{"formula": "ThCr2Si2-type As₂BaPd₂(100)", "sg": "I4/mmm, no. 139", "case": "8.9 Å thick layer", "xc": "DFT (PBE)", "remark": "doubtful: it includes the strain energy of another functional's geometry", "surface energy σ [J/m²]": 0.59}
{"formula": "orthorhombic HfO₄Si", "sg": "Cmmm, no. 65", "case": "Cl at the O position (next to 2 Si), dopant: Cl, 12.5%", "xc": "PW91", "calculated max. energy gap near E_F [eV]": 2.407, "calculated electronic gap between occupied and empty levels [eV]": 0.000, "measured": "undoped HfO4Si (amorphous): band gap 6.0 eV"}
{"formula": "tetragonal CaNa₅P₃Sr(100)", "sg": "I4̄m2, no. 119", "case": "7.4 Å thick layer", "xc": "DFT (PBE)", "remark": "doubtful: the cell's symmetry or starting geometry may have kept it from a lower structure", "surface energy σ [J/m²]": 0.47}
{"formula": "tetragonal Mg₂N₄SiSn(100)", "sg": "I4̄, no. 82", "case": "4.7 Å thick layer", "xc": "PET-OMAD-S (machine-learned potential)", "surface energy σ [J/m²]": 1.56}
{"formula": "monoclinic Al₅As₃InP₃", "sg": "Pm, no. 6", "xc": "PET-OMAD-S (machine-learned potential)", "speed of sound (longitudinal, polycrystalline) [km/s]": 5.843, "isotropic aggregate V_S [km/s]": 3.199, "elastic-constant Debye temperature T_D [K]": 376.7}
{"formula": "rhombohedral InLi₄Na₂Sb", "sg": "R3̄m, no. 166", "case": "neutral vacant In site, relative to the pure elements, supercell of 32 atoms", "xc": "AM05", "remark": "doubtful: it includes the strain energy of another functional's geometry", "defect formation energy [eV]": 1.14}
{"formula": "S phase (Al₂CuMg)", "case": "(001) face, 10.6 Å thick layer", "xc": "DFT (r2SCAN)", "remark": "doubtful: it includes the strain energy of another functional's geometry", "surface energy σ [J/m²]": 1.55}
{"formula": "monoclinic BIn₄P₅", "sg": "Cm, no. 8", "xc": "DFT (r2SCAN)", "formation energy per atom [eV/atom]": -0.21}
{"formula": "monoclinic Pt₂SSe₃", "sg": "P2/m, no. 10", "xc": "rev-vdW-DF2", "density of states within about 0.4 eV of the Fermi energy [states/eV per atom]": 0.204}
{"formula": "BaFe2PAs", "sg": "I4mm", "case": "K substituting for Ba, 1 in 5", "xc": "BLYP", "density of states within about 0.4 eV of the Fermi energy [states/eV per atom]": 0.759}
{"formula": "α-H₂Yb(110)", "case": "5.9 Å thick layer", "xc": "DFT (PBEsol)", "film thickness t from the outermost nuclear positions [Å]": 5.525, "shortest interatomic distance d_min [Å]": 2.107}
{"formula": "CoNiSi4", "sg": "C2/m", "case": "(001) surface, 12.9 Å film", "xc": "DFT (PBEsol)", "calculated band gap E_g [eV]": 0.00}
{"formula": "hexagonal Cl₃La(0001)", "case": "8.6 Å thick layer", "xc": "DFT (PBEsol)", "mean nearest-neighbour (NN) spacing [Å]": 2.781, "film thickness t from the outermost nuclear positions [Å]": 6.870, "shortest interatomic distance d_min [Å]": 2.748}
{"formula": "GeSSe", "sg": "P3m1", "case": "sheet, 1 layer", "xc": "PBE+D3(BJ)", "remark": "doubtful: the gap is so narrow that the bands may be crossed or inverted", "calculated lowest direct bandgap [eV]": 0.719}
{"formula": "alpha′-Ag₃In(111)", "sg": "Pm3̄m, no. 221", "case": "4.8 Å thick layer", "xc": "DFT (PBEsol)", "surface energy σ [J/m²]": 0.79}
{"formula": "monoclinic CHf₃N₅Zr₃", "sg": "P2/m, no. 10", "case": "neutral vacant Zr site (next to 6 N), periodic cell with 24 atoms", "xc": "DFT (PBE)", "density of states within about 0.4 eV of the Fermi energy [states/eV per atom]": 0.210}
{"formula": "InGaS2", "sg": "R3m", "case": "sheet, 2 layers", "xc": "PET-MAD-S 1.6+D3(BJ) (machine-learned potential)", "cleavage energy E_cl [J/m²]": 0.32}
{"formula": "orthorhombic MoSi₆W₂", "sg": "C222, no. 21", "case": "Ta at the W position, 1/8 substitution", "xc": "WC", "remark": "doubtful: it includes the strain energy of another functional's geometry", "substitution energy [eV]": -0.64}
{"formula": "trigonal Te", "sg": "P3121", "xc": "DFT (r2SCAN)", "cell volume per atom [A^3/atom]": 36.1, "measured": "volume 33.94 Å³/atom (diffraction)"}
{"formula": "cubic Ge₃Si₅", "sg": "P4̄3m, no. 215", "xc": "DFT (LDA)", "cell volume per atom [A^3/atom]": 20.8}
{"formula": "trigonal Ge₇Si", "sg": "P3m1, no. 156", "case": "In at the Si position, 1/4 substitution", "xc": "DFT (r2SCAN)", "calculated electronic gap between occupied and empty levels [eV]": 0.000}
{"formula": "rhombohedral GaInO₄Zn(112̄0)", "sg": "R3m, no. 160", "case": "8.2 Å thick layer", "xc": "hybrid DFT (HSE06)", "calculated lowest direct bandgap [eV]": 3.295, "measured": "bulk GaInO4Zn (R-3m): band gap 3.27 eV (powder, optical gap)"}
{"formula": "tetragonal Cd₂SSe", "sg": "P4/mmm, no. 123", "xc": "DFT (LDA)", "mean carrier speed at the Fermi energy [10⁵ m/s]": 3.837}
{"formula": "tetragonal CaNiP₂Zn", "sg": "I4̄m2, no. 119", "case": "Pt at the Ni position, 1/5 substitution", "xc": "rVV10", "remark": "doubtful: it includes the strain energy of another functional's geometry", "substitution energy [eV]": -0.05}
{"formula": "tetragonal CuNaSe(100)", "sg": "P4/nmm, no. 129", "case": "8.1 Å thick layer", "xc": "DFT (PBEsol)", "E_vac − E_CBM [eV]": 3.18}
{"formula": "CuP2", "sg": "P21/c", "case": "(001) surface, 13.7 Å film", "xc": "hybrid DFT (HSE06)", "remark": "doubtful: the step to a band edge, which was taken from another method's bands, may not hold here", "calculated band gap E_g [eV]": 0.47, "measured": "bulk CuP2 (P21/c): band gap 1.55 eV (optical absorption edge at room temperature)"}
{"formula": "PbMgSSe", "sg": "R3m", "xc": "rSCAN", "calculated lowest direct bandgap [eV]": 1.595}
{"formula": "Ge3C", "sg": "R3m", "xc": "DFT (PBEsol)", "density of states within about 0.2 eV of the Fermi energy [states/eV per atom]": 0.157}
{"formula": "orthorhombic AgS₃Ta", "sg": "Cmcm, no. 63", "case": "P at the S position (4-fold site), dopant: P, 8.33%", "xc": "DFT (r2SCAN)", "density of states within about 0.4 eV of the Fermi energy [states/eV per atom]": 0.171}
{"formula": "rhombohedral NaO₂Sc", "sg": "R3̄m, no. 166", "case": "Cd at the Na position, +4.5% (0001) epitaxial strain, dopant fraction 1/7", "xc": "DFT (PBEsol)", "substitution energy [eV]": 3.21}
{"formula": "tetragonal Ge₃IrLa", "sg": "I4mm, no. 107", "case": "Si at the Ge position (4-fold site), dopant: Si, 6.67%", "xc": "DFT (PBEsol)", "density of states within about 0.4 eV of the Fermi energy [states/eV per atom]": 0.306}
{"formula": "monoclinic S₂Se₄Sn₃", "sg": "C2/m, no. 12", "case": "2D sheet, 1L", "xc": "HSE06@PBE", "calculated band gap E_g [eV]": 1.81}